DFT results

Formula & Symmetry & Case & Functional & Result & expt. \\
\hline
MgInO(PO4) & Pnma & - & HSE06 & calculated E$_{g}$ 5.1 eV & - \\
Zn$_{11}$Hg$_{9}$Se$_{16}$S$_{4}$ & #82 & - & r²SCAN+rVV10 & E$_{f}$ -0.6 eV per atom & - \\
NaSiSe$_{2}$ & #10 & - & r²SCAN+rVV10 & cell volume per atom 25 Å3/atom & - \\
Ta$_{6}$Ag$_{2}$N$_{5}$ & #164 & - & LDA & E$_{f}$ -1.1 eV per atom & - \\
Cs$_{3}$BC$_{7}$ & #20 & - & r²SCAN+rVV10 & total magnetic moment per atom 0.0 Bohr magnetons per atom & - \\
Ba$_{3}$Ti$_{3}$O$_{12}$B$_{2}$ & #189 & - & r²SCAN & E$_{f}$ -3.2 eV per atom & - \\
Mo3Te2O15 & Cc & - & r²SCAN & cell volume per atom 12 Å3/atom & - \\
UWC2 & Pnma & - & r²SCAN & shear modulus G 154 GPa; tensile modulus 384 GPa & - \\
Mg4Hf7N12 & C2 & - & HSE06 & calculated minimum direct band gap 1.37 eV; calculated density 9.34 g/cm³; formation energy ΔE$_{cp}$ relative to the most competing phases 44 meV/atom & - \\
SrYScO4 & Pnma & - & HSE06 & calculated minimum direct band gap 5.16 eV; calculated band gap with SOC 5.16 eV & - \\
TiInTl$_{3}$GeO$_{10}$ & #26 & - & HSE06 & cell volume per atom 12 Å3/atom & - \\
Cs2Ni3PdTe4 & C222 & (311) surface, slab: large & r²SCAN & *OH adsorption energy ΔE from r2SCAN 0.64 eV; *OOH adsorption energy ΔE from r2SCAN 3.68 eV; r2SCAN adsorption energy difference (OH minus OOH) -3.04 eV & - \\
Cr3Si5B & Cmcm & interstitial H & r²SCAN & H binding energy (one added atom) -1.52 eV; effective volume of one added hydrogen atom 3.8 Å^3; H-induced change in net cell magnetic moment (one atom added) 0.01 Bohr magnetons & - \\
strontium orthotellurate & #14 & - & r²SCANh & cell volume per atom 15 Å3/atom & Sr3TeO6 (P-1): volume = 14.36 Å³/atom (296 K, diffraction) \\
HT-PtTiGe & #62 & - & r²SCAN & calculated density 11.22 g/cm³; formation energy ΔE$_{cp}$ relative to the most competing phases 131 meV/atom; cohesive energy 5.59 eV per atom; N(E$_{F}$) 0.12 per eV per atom & - \\
Sn$_{5}$Zn$_{6}$GdSb$_{2}$As$_{9}$S & #1 & - & r²SCANh & calculated E$_{g}$ 0.5 eV & - \\
CrSi2N4 & R3m & - & HSE06 & calculated E$_{g}$ 1.6 eV & - \\
CsLuAu2Sb2 & P63/mmc & - & r²SCAN & cell volume per atom 30 Å3/atom & - \\
Nb$_{4}$MgO$_{10}$ & #1 & interstitial H & r²SCAN, against HSE06's band edges & formation energy of H_i⁺ at the VBM -0.09 eV & - \\
Sc$_{2}$Se & #129 & - & r²SCAN & bulk elastic modulus 81 GPa & - \\
NbPd$_{7}$Zn$_{7}$KF$_{48}$ & #1 & - & GGA-PBEsol & total magnetic moment per atom 0.0 Bohr magnetons per atom & - \\
HfMnO$_{3}$ & #148 & - & HSE06 & calculated E$_{g}$ 4.8 eV & - \\
PdSiO$_{3}$ & #148 & - & r²SCAN & E$_{f}$ -1.9 eV per atom & - \\
Al$_{12}$LaSrBaLi$_{4}$CsN$_{16}$ & #82 & - & r²SCAN & calculated density 4.11 g/cm³; formation energy ΔE$_{cp}$ relative to the most competing phases 55 meV/atom; cohesive energy 5.04 eV per atom & - \\